A neutral Cu monovacancy (next to 3 Ag, 2 Au and 3 Sn) in trigonal Sn5Cu2AgAu4 (P3m1, No. 156) (vs. pure elements, 36 atoms/cell) was studied in r2SCAN+D3(BJ), where its formation enthalpy equals 0.32 eV.
YSc2InC (P4/mmm) was studied in PBEsol, where its N(E) within ~0.4 eV of E_F equals 0.372 states/eV per atom, its G_Hill equals 78.22 GPa, its E_Hill equals 185.0 GPa, its C11 equals 204.4 GPa, its C12 equals 56.18 GPa and its C13 equals 33.83 GPa.
the tetragonal Cu2NiMn (100) surface (I-4m2, No. 119) (film 5.4 angstroms in thickness) was studied in r2SCAN+rVV10, where its magnetization M equals 1.21 Bohr magnetons per atom.
Mg incorporated on the Ag sublattice in cubic Ag3Pt (Pm-3m, No. 221) (1 out of 24) was studied in r²SCAN, where its energy of substitution equals -1.43 eV.
A neutral Mo-on-W antisite defect (14-fold site) in tetragonal MoW2Ta (P4mm, No. 99) (vs. pure elements, 32 atoms/cell) was studied in PET-OMAD-S (machine-learned potential), where its formation enthalpy equals -0.09 eV.
Within r²SCAN, Zr substituting for Sc in ScCuGa2 (P4/mmm) (1 in 8) is found to have a N(E) within ~0.4 eV of E_F of 0.444 states/eV per atom.
B incorporated on the Ge sublattice in monoclinic GeCu2O4 (C2/c, No. 15) (1 out of 4) was studied in PBEsol (remark: doubtful: it relaxed to a cell whose proportions differ from the given one's by over 8%), where its calculated gap between the highest occupied and lowest unoccupied levels equals 0.000 eV.
trigonal ordered Sr0.25Ca0.75Cu (P3m1, No. 156) was studied in HISS, where its N(E) within ~0.2 eV of E_F equals 0.469 states/eV per atom.
Within BEEF-vdW, Bi substituting for Sb in Ba2Mg4Sn3Sb (P-4m2) (1 in 4) (remark: doubtful: it includes the strain energy of another functional's geometry) is found to have an energy of substitution of 0.23 eV.
Within BEEF-vdW, a 2D slab of monoclinic Sn3O4 (P21/c, No. 14) (2 monolayers) is found to have an electron affinity (EA) of 3.09 eV.
The (110) surface of Sc6N5 (C2/m) (13.6 Å film) was studied in PBEsol, where its surface energy equals 2.19 J/m^2.
Within rVV10, a 2D slab of monoclinic ordered W0.4Mo0.6Se2 (Cm, No. 8) (2 monolayers) (remark: doubtful) is found to have an electron affinity (EA) of 3.99 eV.
Within HSE06, Cd incorporated on the Lu sublattice in zircon-type VLuO4 (I41/amd, No. 141) (1 out of 8) is found to have a net spin magnetic moment per cell of 1 Bohr magnetons.
Within HSE06, the tetragonal FeMn4Ta5 (101) surface (P4/mmm, No. 123) (film 8.9 angstroms in thickness) is found to have a magnetization M of 0.64 Bohr magnetons per atom.
Within EAM (force field), monoclinic Al2PdPt8 (C2/m, No. 12) is found to have a minimum optical phonon frequency ω_min at the Γ point (imaginary modes negative) of 72.40 cm⁻¹.
Within r²SCAN, tetragonal InPt3La2Si4 (P-4m2, No. 115) is found to have a N(E) within ~0.4 eV of E_F of 0.298 states/eV per atom.
A neutral N monovacancy in hexagonal Ti4PbZnN2 (P-6m2, No. 187) (vs. pure elements, 32 atoms/cell) was studied in PET-MAD-S 1.6 (machine-learned potential) (remark: doubtful: it includes the strain energy of another functional's geometry), where its formation enthalpy equals 4.82 eV.
Within MS-PBEl, the cubic IrLaGe (001) surface (P213, No. 198) (film 6.5 angstroms in thickness) (remark: doubtful: it includes the strain energy of another functional's geometry) is found to have a surface energy of 1.25 J/m^2.
A neutral Cu-on-Ti antisite defect in rhombohedral CrTi3Cu2S8 (R-3m, No. 166) (vs. pure elements, 28 atoms/cell) was studied in r2SCAN+rVV10 (remark: not the ground state; doubtful: it includes the strain energy of another functional's geometry), where its formation enthalpy equals 4.23 eV.
Within PBEsol, the tetragonal Nb2TaSi2 (101) surface (P4/mbm, No. 127) (film 12.3 angstroms in thickness) is found to have a N(E) within ~0.2 eV of E_F of 0.603 states/eV per atom.
I substituting for S in ZrSn2S6 (P-31m) (1 in 18) was studied in HSE06+D3(BJ) (remark: doubtful: it includes the strain energy of another functional's geometry), where its energy of substitution equals 0.23 eV.
A neutral P-on-Sb antisite defect (next to 4 Ga) in monoclinic AlGa3P2Sb2 (Pm, No. 6) (32-site supercell) was studied in HSE06, where its calculated largest eigenvalue gap in the neighborhood of the Fermi level equals 0.685 eV and its calculated gap between the highest occupied and lowest unoccupied levels equals 0.685 eV.
monoclinic Ag2CuAu2Ni4 (C2/m, No. 12) was studied in HSE06 (remark: doubtful: it includes the strain energy of another functional's geometry), where its formation energy from the elements equals 0.03 eV atom⁻¹.
Al incorporated on the Sn sublattice (site 1 of 2) in triclinic Sn2Si5CGe6 (P1, No. 1) (1 out of 6) was studied in HSE06, where its calculated largest eigenvalue gap in the neighborhood of the Fermi level equals 0.808 eV and its calculated gap between the highest occupied and lowest unoccupied levels equals 0.000 eV.
The (110) surface of CoNi3Si4 (Pmc21) (8.5 Å film) was studied in r²SCAN, where its surface energy equals 2.23 J/m^2.
the FeLuO3 orthoferrite (100) surface (film 11.0 angstroms in thickness) was studied in optPBE-vdW (remark: doubtful), where its electron work function equals 4.84 eV. In the lab, FeLuO3 (hexagonal, P63cm) shows a work function of 4.6 eV (film, (001) face, UPS).
rhombohedral AgNaF2 (R-3m, No. 166) was studied in LDA, where its calculated direct band gap equals 3.045 eV.
A neutral Mn-on-Ti antisite defect in orthorhombic TiMnInS3 (Cmcm, No. 63) (vs. pure elements, 36 atoms/cell) was studied in PBEsol (remark: not the ground state), where its formation enthalpy equals 2.52 eV.
the orthorhombic InRbPo (110) surface (Cmcm, No. 63) (film 8.9 angstroms in thickness) was studied in PBEsol, where its calculated direct band gap equals 0.773 eV.
Within r²SCAN, a neutral Zn vacancy in Nb2Zn3Ga (R-3m) (24-atom cell, from the pure elements) is found to have a formation enthalpy of 1.82 eV.
Within LDA, a neutral K vacancy in RbKAuSb (P21/m) (32-atom cell) (remark: doubtful) is found to have a net spin magnetic moment per cell of 0.495 Bohr magnetons and a maximum local spin moment of 0.038 Bohr magnetons.
Within SevenNet-l3i5 (machine-learned potential), the (100) surface of RuAl2 (Fddd) (10.6 Å film) is found to have a surface energy of 1.89 J/m^2.